Calculated properties

* ScAg8 (I4/mmm), (110) surface, 12.2 Å film: HSE06 density of states within about 0.2 eV of the Fermi level 0.364 states/eV per atom
* rhombohedral GaAl₅Sb₆ (#146), neutral antimony on the gallium site, supercell of 48 atoms: optB88-vdW calculated widest gap near the Fermi level 0.383 eV, calculated gap between filled and empty levels 0.383 eV
* YAu4Zn3 (R-3m): r²SCAN lattice constant a 4.409 Å, lattice constant c 25.63 Å
* monoclinic ScPdIn₂(1 1 0) surface (#12), d_slab = 4.5 Å: HSE12 calculated band gap 0.00 eV
* Ca6ZnAl (C2/m), neutral Zn interstitial, 32-atom cell: PBEsol density of states within about 0.4 eV of the Fermi level 0.858 states/eV per atom
* trigonal HfPd₂P₂(112̄0) surface (#164), d_slab = 3.9 Å: LDA work function 5.09 eV
* orthorhombic Mg₃MnO₄ (#47): mBJ largest spin moment on one atom 4.462 μB
* orthorhombic AcScO₃ (#74), neutral actinium on the scandium site, supercell of 30 atoms: r2SCANh calculated widest gap near the Fermi level 5.090 eV, calculated gap between filled and empty levels 5.090 eV
* tetragonal HfMnIr₂Co₂Al₂ (#115): r²SCAN density of states within about 0.4 eV of the Fermi level 0.235 states/eV per atom, spin polarisation near the Fermi level 51.00 %, largest spin moment on one atom 3.410 μB
* MnGa2Se4 (I-4): LDA largest spin moment on one atom 4.644 μB; vs experiment: ordered moment = 4.8 μB (for Mn, neutron powder diffraction at 4.2 and 3 K)
* monoclinic Fr₂Na₃Br₅(0 1 0) surface (#12), d_slab = 7.0 Å: PBEsol (remark: doubtful: the cell may not be fully relaxed) calculated smallest direct gap 3.117 eV
* MnGeCl4 (C2/m): rVV10 shear modulus (Hill average) 11.33 GPa, Young's modulus (Hill average) 29.38 GPa, largest spin moment on one atom 4.482 μB, Poisson's ratio (Hill average) 0.297
* Ni5Si2 (Cccm), neutral Ni vacancy (13-fold site), 28-atom cell, Si-rich: MACE-MPA-0 (machine-learned potential) formation energy 0.60 eV
* monoclinic Pb₂SnHgTe₄ (#10): PBEsol density of states within about 0.4 eV of the Fermi level 0.310 states/eV per atom
* damiaoite (PtIn₂), sodium substituting for platinum, 1 out of 8: r2SCAN+rVV10 density of states within about 0.4 eV of the Fermi level 0.378 states/eV per atom
* Hf2AlC MAX phase (P63/mmc): vdW-DF3-opt2 density of states within about 0.2 eV of the Fermi level 0.309 states/eV per atom
* tetragonal LiAgSc₂Se₄ (#82): PET-OMAD-S (machine-learned potential) volume 26.1 Å³ per atom
* hexagonal YCu₃Ga₂ (#194), silicon substituting for gallium, 1 out of 12: r²SCAN lattice constant a 4.094 Å, lattice constant c 13.18 Å, mean distance from the doped site to its 10 nearest neighbours 2.660 Å, change in volume per atom -0.511 %
* monoclinic CaP₂N₄ (#9), neutral phosphorus on the nitrogen site (site 3 of 4), supercell of 28 atoms: DD-RSH-CAM calculated widest gap near the Fermi level 5.177 eV, calculated gap between filled and empty levels 5.177 eV
* Sc4InAlN6 (Pmm2), Pb substituting for In, 1 in 4: PET-OMAD-S+D3(BJ) (machine-learned potential) (remark: doubtful) substitution energy 2.34 eV
* cubic Sr₂FeTaO₆ (#225), nitrogen substituting for oxygen, 1 out of 24: r²SCAN (remark: not the ground state; doubtful: two programs disagree under PBEsol) net spin moment of the cell 19 μB
* rhombohedral NbS₂H (#160): LDA (remark: doubtful: it includes the strain energy of another functional's geometry) formation energy -1.08 eV per atom
* RhAl3 (P63/mmc): rev-vdW-DF2 (remark: doubtful: it includes the strain energy of another functional's geometry) formation energy -0.62 eV per atom
* orthorhombic Ca₃Zn(0 1 0) surface (#62), d_slab = 9.9 Å: HSE06 (remark: doubtful: it includes the strain energy of another functional's geometry) surface energy 0.54 J/m²
* rhombohedral Ti₃N(101̄0) surface (#167), d_slab = 7.3 Å: LDA density of states within about 0.2 eV of the Fermi level 0.976 states/eV per atom
* rhombohedral YScAsSe (#160), neutral yttrium vacancy, supercell of 52 atoms: r²SCAN mean outward shift of the defect site's first shell of neighbours 0.047 Å, largest shift of a host atom 0.150 Å
* rhombohedral RhFeNi₂O₆ (#146), neutral nickel vacancy (site 1 of 2), supercell size: 40 atoms, reference: pure elements: PBEsol (remark: doubtful) formation energy 1.07 eV
* geikielite (MgTiO3) (R-3), Ir substituting for Ti, 1 in 8: PBEsol substitution energy 8.30 eV
* rhombohedral In₈P₃As₅ (#160), neutral arsenic vacancy (site 5 of 5), supercell size: 48 atoms, reference: pure elements: LDA (remark: doubtful: it includes the strain energy of another functional's geometry) formation energy 2.61 eV
* RbCaVCl6 (P312): LDA+U largest spin moment on one atom 1.981 μB
* La6ZnBi2 (P-62m), (10-10) surface, 7.5 Å film: r²SCAN density of states within about 0.2 eV of the Fermi level 1.679 states/eV per atom
* MgMnPd6 (I4mm), (100) surface, 3.9 Å film: r²SCAN magnetic moment 0.61 μB per atom